DFT results

At the PBE level, In₂Ni₄MnSc (space group R3̄m) shows a N(E) within ~0.2 eV of EF of 0.614 states/eV per atom, a spin polarization near the Fermi level of -22.05 % and a highest spin magnetic moment among all atomic sites of 3.607 μ_B.

At the r²SCAN+D3(BJ) level, Zn₆Sb₃BrCl₂ (space group P31m) shows a heat of formation of -0.32 eV/atom.

According to PBEsol, BaCaHfZrO6 (space group I-4) has a heat of formation of -3.36 eV/atom.

At the PBEsol level, SnHf₂Pb₃O₉ (space group Cm) (remark: doubtful) shows an effective mass of electrons of 0.35 m0.

At the PBE level, SnCd₄S₃Te₂ (space group I4mm) shows a volume of 26.1 Å^3/atom.

At the PBEsol level, CaCu5-type Co₅La (+0.5% uniaxial strain parallel to [11̄00]) shows a ⟨ε⊥⟩ of -0.190 %.

According to PBE, wurtzite AlSb has a C13 of 23.03 GPa, a C33 of 105.1 GPa and a C44 of 23.17 GPa.

At the PBE0 level, rhodochrosite (MnCO3) (space group R-3c) shows a calculated band-gap energy of 6.10 eV.

At the LDA level, Sc2InGaN4 (space group Pmm2) (+1% biaxial strain in the (001) plane) shows a directionally averaged hole effective mass (harmonic mean) of 0.600 m0.

At the PBEsol level, Fe₂OS (space group P3m1) (remark: not the ground state; doubtful) shows a heat of formation of -0.68 eV/atom.

At the SCAN level, AlYS₃ (space group P6₃/mmc) (under an applied pressure of 2.5 GPa) (remark: doubtful: it includes the strain energy of another functional's geometry) shows a relative enthalpy ΔH vs. the Pm3̄m polymorph of -389.5 meV/atom.

At the r2SCAN level, Ti3W3Ir2 (space group Pmm2) (-2.4% biaxial strain in the (001) plane) shows a longest Ti bond length in the first coordination shell of 3.065 angstrom and a strain component in the direction normal to (001) of 1.482 %.

According to PBEsol, ordered In₀.₅Ga₀.₅P₀.₅Sb₀.₅ (space group Pmm2) has a heat of formation of -0.12 eV/atom.

At the PBEsol level, RuHfSn₂O₆ (space group Fm3̄m) shows a heat of formation of -1.68 eV/atom.

According to PBE, ordered GaP₀.₅As₀.₅ (space group P3m1) has a volume of 22.6 Å^3/atom.

At the PET-MAD-S 1.6 (machine-learned potential) level, wurtzite AlN shows an E − E(P63/mmc) of -101.5 meV/atom.

At the PBE level, CoLa₂O₄ (space group I4/mmm) shows a N(E) within ~0.2 eV of EF of 0.407 states/eV per atom, a spin polarization near the Fermi level of -63.11 % and a highest spin magnetic moment among all atomic sites of 1.533 μ_B. In experiments on CoLa2O4 (phase not stated), the ordered moment is 2.9 μB (single crystal, for Co, same in both magnetic phases, not corrected for zero-point reduction, neutron diffraction).

According to WC, hexagonal Co2Ge (space group P63/mmc) (at 8 GPa) has a N(E) within ~0.2 eV of EF of 1.043 states/eV per atom.

At the HSE06@PBE level, Ga₂BAl₃N₆ (space group P31m) (+2% (0001) biaxial strain, out-of-plane dimension fixed) shows a calculated minimum direct band gap of 4.334 eV.

According to MACE-MPA-0 (machine-learned potential), Pt₅CoFe₆ (space group P4/mmm) has an isotropic shear modulus μ (Hill approximation) of 90.34 GPa, an E_VRH of 238.0 GPa, a C11 of 296.6 GPa, a C12 of 166.9 GPa, a C13 of 181.0 GPa and a C33 of 300.7 GPa.

According to PET-OMAD-S (machine-learned potential), Zr₂CS MAX phase has a volume of 15.0 Å^3/atom. Measurements on it find a volume of 15.12 Å³/atom (diffraction).

According to MACE-MPA-0 (machine-learned potential), TiHf₂C₂N (space group P3̄m1) has a lowest optical phonon frequency at Γ (imaginary shown as negative) of 92.01 1/cm.

According to PBE, HfGe₃Si₂N₈ (space group Pm) has a mean distance between the hafnium site and the 4 closest atoms of 2.003 angstrom.

According to r2SCAN, WTa₃C₄ (space group C2/c) (remark: doubtful: it includes the strain energy of another functional's geometry) has a heat of formation of -0.48 eV/atom.